Formula  Symmetry  Case  Theory  Remark  Result  measured
krypton  P6_3/mmc  +2% uniaxial deformation along [1-100], cell otherwise fixed  TASK  -  calculated E_gap 11.43 eV  unstrained Kr (solid, Fm-3m): band gap 11.61 eV
Hf2TaVSi4  Pmm2  -  DFT-r2SCAN  -  calculated density 9.204 g/cc; mean nearest-neighbour (NN) spacing 2.592 Å; a 3.632 Å; lattice parameter b 7.528 Å; cell length c 4.627 Å; average V-site bond length (6 nearest neighbors) 2.576 Å  -
Mo4CrW5Co2  C2/m  -  DFT-r2SCAN  -  bulk modulus 275 GPa  -
calcium tetraborate  Cmcm  biaxial ε_∥ = +1.2%, (001) plane  DFT-PBEsol  -  hole effective mass m_h* harmonically averaged over directions 2.727 mₑ; E_strained − E_unstrained 2.844 meV/atom; average in-plane stress (tensile positive) 4.953 GPa  -
FeIr4Cd3  P4/mmm  -  DFT-HSE06  -  net magnetization 0.57 μ_B/atom  -
Ba3MoS6  C2/m  -  TASK  doubtful  conduction-band effective mass 0.36 mₑ  -
Ti6CoGa2  P-62m  -  MACE-MPA-0 (machine-learned potential)  -  bulk modulus 111 GPa  -
NbMoWPt2Si6  P1  ordered P1 structure with 0% unlike-atom pairs  HSEsol  -  calculated E_gap 0.00 eV  -
Ba3SrPo4  Pm-3m  -  vdW-DF-C09  -  Poisson's ratio from the Hill-averaged bulk and shear moduli 0.263; polycrystalline longitudinal elastic wave velocity v_l 2.981 km/s; speed of sound (shear waves, polycrystal) 1.690 km/s; elastic Debye temperature θ_D 159.8 K  -
Ga2F3  C2/m  at 4 GPa  GLLB-SC  doubtful  hole effective mass m_h* harmonically averaged over directions 1.522 mₑ  -
MgLa2FeO6  C2/m  under an applied pressure of 4 GPa  DFT-HSE06  -  maximum local spin moment 1.941 μ_B  -
Nb5Mn4Ru  P4/mmm  -  PET-OMat-S (machine-learned potential)  -  V/N 14.8 A^3/atom  -
As2Se3  C2/m  +2% uniaxial strain along [010]  HSE06+D3  -  calculated E_gap 0.97 eV  unstrained As2Se3 (amorphous): optical gap 1.75 eV (approximate)
C2H6Cl5TaTe  Cmc2_1  -  r2SCAN+D3(BJ)  -  V/N 17.5 A^3/atom  volume 17.25 Å³/atom (100 K, diffraction)
VPd7Ge2  I4/mmm  -  DFT-PBEsol  -  DOS within ~0.2 eV of E_F 0.582 states/eV per atom; DOS spin polarization near E_F 48.80 %; maximum local spin moment 1.239 μ_B  -
ordered Sn0.2Ge0.8Se  Immm  -  DFT-PBEsol  -  E_form -0.27 eV atom⁻¹  -